Calculated properties

With GFN1-xTB (tight binding), we obtain for rhombohedral SnCSi6 in R3m a K_0 of 98 GPa.
Calculations on Al3Ta3As8 in P-6 with PET-OMat-S (machine-learned potential) yield a K_0 of 29 GPa.
With SevenNet-l3i5 (machine-learned potential), we obtain for rhombohedral VW2N3 in R32 a K_0 of 330 GPa.
With MACE-MPA-0 (machine-learned potential), we obtain for CaPdCoAs2 in I-4m2 a K_0 of 73 GPa.
With DFT (PBEsol), we obtain for cubic NaAs2 in Fd-3m a K_0 of 56 GPa.
Calculations on rhombohedral ScGaAl2O6 in R3 with DFT (PBE) yield a K_0 of 202 GPa.
With PET-OMat-S (machine-learned potential), we obtain for orthorhombic Cd3SeTe2 in Imm2 a K_0 of 37 GPa.
Calculations on alpha-Mg3Bi2 in P-3m1 with SevenNet-l3i5+D3(BJ) (machine-learned potential) yield a K_0 of 46 GPa. As measured, Mg3Bi2 (P-3m1) has a bulk modulus of 37 GPa (trigonal CaAl2Si2-type, 300 K, equation of state fit to powder XRD).
Calculations on YSc3InN5 in R3m with SevenNet-0 (machine-learned potential) yield a K_0 of 179 GPa.
With PET-OMat-S+D3(BJ) (machine-learned potential), we obtain for tetragonal Sc2InAlN4 in P4/mmm a K_0 of 190 GPa.
Calculations on anti-NiAs-type niobium(III) nitride with DFT (r2SCAN) yield a K_0 of 334 GPa. In experiments on NbN (hexagonal epsilon-NbN, P63/mmc), the bulk modulus is 373.3 GPa (ceramic, 300 K, ultrasonic interferometry).
Calculations on orthorhombic Ga2O3 (gallia) in Pbcn with MACE-MPA-0 (machine-learned potential) yield a K_0 of 201 GPa. In experiments on Ga2O3 (β, C2/m), the bulk modulus is 185 GPa (single crystal).
Calculations on monoclinic Lu3In2P5 in C2/m with SevenNet-l3i5 (machine-learned potential) yield a K_0 of 89 GPa.
With MACE-MPA-0 (machine-learned potential), we obtain for monoclinic Y2TaNbO8 in C2 a K_0 of 141 GPa.
With DFT (PBEsol), we obtain for tetragonal TiNbRu4Al2 in P4/mmm a K_0 of 239 GPa.
With PET-OMat-S+D3(BJ) (machine-learned potential), we obtain for hexagonal WMoS2Se2 in P-6m2 a K_0 of 59 GPa.
Calculations on Ta2VC3 in I4/mmm with PET-OMat-S (machine-learned potential) yield a K_0 of 304 GPa.
With SevenNet-l3i5 (machine-learned potential), we obtain for In4AlP5 in R3m a K_0 of 63 GPa.
Calculations on LiAg7 in Fm-3m (on the lattice of LiPd7) with DFT (PBEsol) yield a K_0 of 211 GPa.
With Stillinger-Weber (force field), we obtain for trigonal CdHg3Zn2Te6 in P3m1 a K_0 of 46 GPa.
Calculations on cubic Mg7Zr in Fm-3m with MACE-MPA-0 (machine-learned potential) yield a K_0 of 42 GPa.
With PET-MAD-S 1.6 (machine-learned potential), we obtain for TaWMoN3 in R3 a K_0 of 285 GPa.
Calculations on Hf3S4Se2 in P-3m1 with SevenNet-0+D3(BJ) (machine-learned potential) yield a K_0 of 43 GPa.
With PET-OMat-S (machine-learned potential), we obtain for monoclinic CaMnSSe in Cm a K_0 of 61 GPa.
Calculations on orthorhombic CoPt3Cu3 in Imm2 with SevenNet-l3i5 (machine-learned potential) yield a K_0 of 205 GPa.
Calculations on MnZnTiO4 in Imma with SevenNet-0 (machine-learned potential) yield a K_0 of 143 GPa.
With DFT (PBEsol), we obtain for germanium-I a K_0 of 67 GPa. Experiment gives Ge (Fd-3m) a bulk modulus of 76 GPa (isotropic aggregate from single-crystal elastic data).
Calculations on cubic CsRu2O6 in Fd-3m with MACE-MPA-0 (machine-learned potential) yield a K_0 of 105 GPa.
With DFT (PBE), we obtain for hexagonal lanthanum(III) oxide a K_0 of 114 GPa. In experiments on it, the bulk modulus is 113 GPa (powder, high-pressure equation of state).
Calculations on cubic diamond (carbon) (under an applied pressure of 8 GPa) with DFT (PBEsol) yield a K_0 of 481 GPa. As measured, C (diamond, Fd-3m) at ambient pressure has a bulk modulus of 442 GPa (isothermal).
Calculations on orthorhombic BiSbTe3 in Pmc2_1 with PET-OMAD-S+D3(BJ) (machine-learned potential) yield a K_0 of 38 GPa.
Calculations on trigonal B2NP in P3m1 with PET-OMat-S (machine-learned potential) yield a K_0 of 210 GPa.